DFT results

Crystal  Space group  System  expt.  Theory  Remark  Result
intermetallic Pd2CuSn  Fmmm, no. 69  -  -  SevenNet-0 (machine-learned potential)  -  volume 15.7 Å³/atom
cubic double perovskite strontium aluminum tantalate  -  8 GPa  -  vdW-DF-C09  -  calculated smallest direct gap 3.634 eV
Ga7As6P  I-4m2, no. 119  -  -  PET-MAD-S 1.6+D3(BJ) (machine-learned potential)  -  shear modulus (Hill average) 42.17 GPa; Young's modulus (Hill average) 104.6 GPa; elastic constant C11 131.6 GPa; elastic constant C12 21.84 GPa; elastic constant C13 47.98 GPa; elastic constant C33 105.5 GPa
γ-TaNO  -  -1.6% biaxial strain parallel to (001)  unstrained TaNO (C2/m): optical gap = 2.15 eV (roughly, at an unstated temperature)  AM05  -  calculated band gap 2.16 eV
lithium barium zirconium selenide Li2Ba2ZrSe5  C2/m, no. 12  -  -  DFT (r2SCAN)  -  hole mass (harmonic mean over directions) 0.554 m_e; highest zone-centre vibration of the computed cell 403.7 cm⁻¹
intermetallic WAg2  Immm, no. 71  -  -  PET-OMat-S (machine-learned potential)  -  volume 16.8 Å³/atom
intermetallic Cu5In  P-62m, no. 189  -  -  DFT (r2SCAN)  -  phonon-limited resistivity at 300 K 4.5 μΩ cm
K2GeClBr3  Immm, no. 71  -  -  DFT (r2SCAN)  without LO-TO splitting  highest zone-center phonon frequency 131 cm-1
geikielite (MgTiO3)  R-3  +3% biaxial strain in the (11-20) plane  unstrained MgTiO3 (R-3): band gap = 3.7 eV (298 K)  hybrid DFT (HSE06)  -  calculated smallest direct gap 5.118 eV
intermetallic Zr2Pt2GaAl  P-6m2, no. 187  -  -  MACE-MPA-0 (machine-learned potential)  -  formation energy -0.97 eV/atom
intermetallic Ta5Fe  P4/mmm, no. 123  -  -  HSE12s  doubtful: it relaxed to a cell whose proportions differ from the given one's by over 8%  density of states within about 0.2 eV of the Fermi level 0.808 states/eV per atom; spin polarisation near the Fermi level 15.17 %; largest spin moment on one atom 3.556 μB
γ-iron disilicide  -  +1% biaxial strain in (111), no Poisson relaxation  -  hybrid DFT (HSE06)  without LO-TO splitting  highest zone-center phonon frequency 316 cm-1
InCdGaF6  P312  -  -  hybrid DFT (HSE06)  -  calculated smallest direct gap 3.961 eV
Y3Sc3CuSi2  P-62m  -  -  PET-MAD-S 1.6 (machine-learned potential)  -  elastic constant C44 51.73 GPa; Poisson's ratio (Hill average) 0.298; longitudinal speed of sound in a polycrystal 5.153 km/s; transverse speed of sound in a polycrystal 2.764 km/s; elastic Debye temperature 324.8 K
silicon (Si)  P21/m, no. 11  -  Si (Fd-3m): volume = 20.02 Å³/atom (298 K, diffraction)  GFN1-xTB (tight binding)  -  volume 22.6 Å³/atom
NaLiTa2S4  P-3m1  -  -  hybrid DFT (HSE06)  without LO-TO splitting  highest zone-center phonon frequency 435 cm-1
Zn3Cd2S3Se2  Imm2, no. 44  -  -  DFT (PBEsol)  -  volume 22.5 Å³/atom
intermetallic AgZrZn2  P4/mmm, no. 123  -  -  DFT (PBEsol)  -  resistivity times mean free path, ρλ (mean over directions) 9.376 10⁻¹⁶ Ω m²; resistivity times mean free path, ρλ (in the basal plane) 8.725 10⁻¹⁶ Ω m²; resistivity times mean free path, ρλ (along c) 11.02 10⁻¹⁶ Ω m²; Poisson's ratio (Hill average) 0.353
6H-SiC  P63mc  -  band gap = 2.86 eV (6H, 298 K, indirect)  hybrid DFT (HSE06)  -  calculated band gap 2.92 eV
sinoite (disilicon dinitride oxide)  -  -4.5% biaxial strain parallel to (010)  -  hybrid DFT (HSE06)  -  calculated band gap 7.38 eV
copper indium aluminum sulfide Cu2InAlS4  I-42m, no. 121  -  -  DFT (PBEsol)  doubtful  static dielectric constant 10.9
Ga2InZn3Pd3Rh3  Cmm2, no. 35  8 GPa  -  DFT (PBEsol)  -  lowest optical phonon at the zone centre (negative if imaginary) 62.57 cm⁻¹
gallium aluminum antimonide GaAlSb2  P-4m2, no. 115  -  -  DFT (r2SCAN)  without LO-TO splitting  highest zone-center phonon frequency 330 cm-1
InAl2P2Bi  Cm, no. 8  -  -  B1WC  -  calculated band gap 1.20 eV
barium platinum selenide BaPtSe6  P-1, no. 2  -  -  HSEsol  -  calculated band gap 1.13 eV
iridium aluminum germanide Ir5Al4Ge  P4/mmm, no. 123  uniaxially strained by +2% along [110]  -  v2-sregTM  -  density of states within about 0.2 eV of the Fermi level 0.347 states/eV per atom
B2NP  P-4m2, no. 115  +2% biaxial strain parallel to (001)  -  DFT (r2SCAN)  -  lowest optical phonon at the zone centre (negative if imaginary) 417.4 cm⁻¹; mean lattice thermal conductivity at 300 K 45.26 W/(m K); lattice thermal conductivity across the c axis at 300 K 44.86 W/(m K); lattice thermal conductivity along the c axis at 300 K 46.05 W/(m K); mean lattice thermal conductivity at 300 K with a single isotope of each element 46.99 W/(m K)
SbSF  Pnma, no. 62  -  -  r2SCAN+D3(BJ)-ATM+SOC  -  volume 18.9 Å³/atom
intermetallic PdNiGa  P4/nmm, no. 129  -  -  hybrid DFT (HSE06)  -  calculated band gap 0.00 eV
hafnium zirconium nitride Hf2ZrN  Cmmm, no. 65  -  -  r2SCAN+SOC  -  volume 17.6 Å³/atom
CoSiN2  P63/mmc, no. 194  -  -  RPA@r2SCAN  -  formation energy 0.34 eV/atom
intermetallic BaScAl  P4/nmm, no. 129  -  -  hybrid DFT (HSE06)  without LO-TO splitting  highest zone-center phonon frequency 239 cm-1